Simulation summary

formula & space group & case & theory & remark & result & lab value \\
\hline
monoclinic In$_2$O$_3$ & C2/m, no. 12 & - & SevenNet-0 (machine-learned potential) & - & average volume per atom 12.8 Å^3/atom & In2O3 (R-3c): volume 12.61 Å³/atom (diffraction) \\
cubic ordered Sn$_{0.25}$Si$_{0.75}$C & P$\bar{4}$3m, no. 215 & - & LDA & - & average volume per atom 11.2 Å^3/atom & - \\
tetragonal MnNiO$_2$ & P4/mmm, no. 123 & (110) facet, t$_{film}$ = 6.5 Å & LDA & not the ground state; doubtful: it includes the strain energy of another functional's geometry & surface energy per unit area 1.10 J/m² & - \\
tetragonal Cu$_2$As & P4/nmm, no. 129 & - & r2SCAN & - & cell parameter a 3.779 angstrom; c 5.881 angstrom; volumetric mass density 7.990 g cm⁻³; average nearest-neighbour interatomic distance 2.460 angstrom; smallest interatomic separation 2.427 angstrom & a = 3.788, c = 5.942 Å \\
orthorhombic LiC & Immm, no. 71 & (010) facet, t$_{film}$ = 12.1 Å & PBEsol & - & average nearest-neighbour interatomic distance 1.721 angstrom; slab thickness d between the centres of the outermost atoms 10.71 angstrom; smallest interatomic separation 1.256 angstrom & - \\
AlB2-type ScB$_2$ & - & - & r2SCAN & - & mean density of states in a window of roughly ±0.4 eV centred on E$_F$ 0.270 states/eV per atom & - \\
cubic perovskite RbMgF3 & Pm-3m & Sr substituting for Rb, 25% Sr & PW91 & doubtful & net μ$_{spin}$ per cell 0.332 μ_B; maximum atom-resolved spin moment 0.012 μ_B & - \\
LaGeSi & F222 & - & PBE & - & cell parameter a 6.059 angstrom; b lattice parameter 6.061 angstrom; c 15.08 angstrom; volumetric mass density 5.748 g cm⁻³; average nearest-neighbour interatomic distance 2.714 angstrom; average distance d$_{avg}$ from La to the 12 nearest atoms 3.288 angstrom & - \\
monoclinic ordered HfTi$_{0.5}$Zr$_{1.5}$N$_2$ & Cm, no. 8 & - & PW91 & - & average volume per atom 14.0 Å^3/atom & - \\
Ga3Sc2AlP3N3 & Cm & - & PBEsol & - & alloy formation enthalpy from the P31m parent compounds Ga$_3$Sc$_2$AlN$_6$ and Ga$_3$Sc$_2$AlP$_6$ -38.72 meV per atom; m$_h$* (harmonic average over directions) 0.452 m0 & - \\
tetragonal Co$_2$NiSi$_6$ & I4/mmm, no. 139 & - & PBEsol & - & average volume per atom 12.6 Å^3/atom & - \\
orthorhombic MnFe$_3$ & Cmmm, no. 65 & - & PBE & - & mean density of states in a window of roughly ±0.2 eV centred on E$_F$ 1.028 states/eV per atom; average v$_F$ 3.012 10⁵ m/s; spin polarization P close to the Fermi level 46.04 %; maximum atom-resolved spin moment 2.296 μ_B & - \\
Ba4Nb2O9 & P63/m & neutral Ba vacancy (site 1 of 3), 30-atom cell & PBEsol & doubtful: the moment doesn't fit the electron count, so bands are partly filled on this k-mesh & calculated widest DOS gap near the Fermi level E$_F$ 3.448 eV; calculated gap between the highest occupied and lowest unoccupied levels 0.000 eV & - \\
orthorhombic ZrSi$_2$ & Fddd, no. 70 & (001) facet, t$_{film}$ = 6.7 Å & PBE & - & electron work function 3.52 eV & ZrSi2 (Cmcm): work function 3.9 eV \\
hexagonal Ta$_2$NbN$_3$ & P$\bar{6}$, no. 174 & neutral Nb vacancy defect, 36-atom simulation cell, with respect to the elemental phases & PET-OMat-S (machine-learned potential) & - & E$_f$ 2.90 eV & - \\
orthorhombic ordered Mg$_{0.75}$Zn$_{0.25}$S & Cmmm, no. 65 & neutral S vacancy defect (next to 4 Mg and 2 Zn), 32-atom simulation cell, with respect to the elemental phases & MACE-MPA-0 (machine-learned potential) & - & E$_f$ 3.14 eV & - \\
SnGe & F-43m & In substituting for Sn, 1 in 16 & PBE & - & cell parameter a 6.203 angstrom; average distance from the dopant site to its 4 nearest neighbors 2.661 angstrom; volumetric strain based on volume per atom -0.139 % & - \\
zinc-blende AlAs & F-43m & (110) surface, 10.1 Å film & LAK & - & valence band maximum below the vacuum level 5.67 eV & AlAs (F-43m): ionisation energy 6 eV \\
monoclinic ordered Bi$_2$In$_{0.5}$Ga$_{0.5}$SbTe$_6$ & Pm, no. 6 & - & PET-OMat-S (machine-learned potential) & doubtful: it includes the strain energy of another functional's geometry & alloy formation enthalpy from the Cm parent compounds Bi$_2$InSbTe$_6$ and Bi$_2$GaSbTe$_6$ 13.59 meV per atom & - \\
monoclinic ordered HfTe$_{1.5}$S$_{1.5}$ & Pm, no. 6 & two-dimensional (2D) nanosheet, 3-layer & PBE+D3(BJ) & doubtful & electron work function 4.67 eV & - \\
AuGe2 & Fm-3m & (311) surface, 3.7 Å film & LDA & - & surface energy per unit area 0.99 J/m² & - \\
rhombohedral ordered Zr$_{0.5}$Ti$_{0.5}$N & R$\bar{3}$m, no. 166 & neutral Zr vacancy defect, 28-atom supercell & optB88-vdW & - & mean density of states in a window of roughly ±0.4 eV centred on E$_F$ 0.293 states/eV per atom & - \\
tetragonal LiCu$_2$VS$_4$ & P$\bar{4}$2m, no. 111 & - & PET-OMAD-S (machine-learned potential) & - & Hill shear modulus 14.99 GPa; modulus of elasticity (Hill average) 37.98 GPa; max. Γ phonon freq. (computed cell) 468.3 cm^-1; Poisson's ratio (Voigt–Reuss–Hill average) 0.267 & - \\
CaF2 & Fm-3m & Cl substituting for F, 1 in 32 & r2SCAN & - & calculated widest DOS gap near the Fermi level E$_F$ 7.100 eV; calculated gap between the highest occupied and lowest unoccupied levels 7.100 eV & undoped CaF2 (fluorite, Fm-3m): band gap 12.2 eV (low temperature) \\